[r2SCAN] ordered CdS0.5Se0.5 in P-4m2, tetragonal: softest optical mode frequency at q = 0 (negative if unstable) = 38.25 cm^-1
[PET-MAD-S 1.6 (machine-learned potential)] Ba2P in I4/mmm, tetragonal: elastic constant C44 = 14.86 GPa, isotropic Poisson ratio (VRH) = 0.252, longitudinal sound velocity v_l (polycrystalline) = 3.494 km s⁻¹, v_t (polycrystal) = 2.013 km s⁻¹, elastic Debye temperature θ_D = 202.9 K
[r2SCAN+D3(BJ)-ATM] Al4InP3Se3 in Pmm2 (remark: without LO-TO splitting): highest phonon wavenumber at q = 0 (without LO–TO splitting) = 463 cm^-1
[PBEsol+D3] Mg4Cd2Te5Se in P1 (remark: doubtful: it includes the strain energy of another functional's geometry): enthalpy of mixing ΔH_mix from the Cc end members Mg2CdTe3 and Mg2CdSe3 = 11.97 meV/atom
[PET-MAD-S 1.6 (machine-learned potential)] Ag5BrI4 in I4/mmm: bulk elastic modulus = 36 GPa
[MACE-MPA-0 (machine-learned potential)] HfRu2Ga in Immm: atomic volume = 15.4 Å³/atom
[rev-vdW-DF2] SrPt2SiAl in I-4m2, tetragonal: atomic volume = 19.4 Å³/atom
[HSE06] ZrS in P4/nmm, -0.8% biaxial strain in the (110) plane: computed band gap E_g = 0.00 eV [expt.: unstrained ZrS (NaCl type, Fm-3m): band gap = 0 eV (a metal, no gap)]
[MEAM (force field)] YMg5 in Cmmm, orthorhombic, under +1.2% shear between [001] and [100] (remark: without LO-TO splitting): highest phonon wavenumber at q = 0 (without LO–TO splitting) = 225 cm^-1
[PET-MAD-S 1.6 (machine-learned potential)] Na2CsSb in R-3m, rhombohedral: atomic volume = 37.3 Å³/atom
[HSE06] ordered Sn0.1Ge0.9 in R3m, rhombohedral: computed band gap E_g = 0.00 eV [expt.: Sn0.1Ge0.9 (alloy, Fd-3m): smallest direct gap = 0.53 eV (film, 59 nm, 82 K, photovoltage spectroscopy)]
[LDA] Zn2SCl2 in P-3m1, trigonal: hole conductivity effective mass (directional harmonic mean) = 0.557 m_e
[PBEsol] GeCu2O4 in Fddd, orthorhombic, biaxially strained by +1% in the (110) plane (remark: doubtful: it relaxed to a cell whose proportions differ from the given one's by over 8%): maximum local spin moment = 0.557 μB, strain energy per atom = 0.979 meV/atom, mean in-plane stress σ_∥ (positive = tensile) = 1.424 GPa [expt.: unstrained GeCu2O4 (I41/amd): ordered moment = 0.89 μB (for Cu, 2 K, neutron powder diffraction)]
[r2SCAN] Al2InYN4 in I-4, tetragonal, biaxially strained by +4.5% in the (001) plane (remark: without LO-TO splitting): highest phonon wavenumber at q = 0 (without LO–TO splitting) = 684 cm^-1
[PBEsol] B3PAsSb in P3m1, trigonal, under uniaxial strain of -0.8% in the [0001] direction: strain energy per atom = 0.922 meV/atom, uniaxial stress (tension positive) = -2.582 GPa
[BEEF-vdW] SnRuCa in P4/nmm, tetragonal: E_f = -0.38 eV atom⁻¹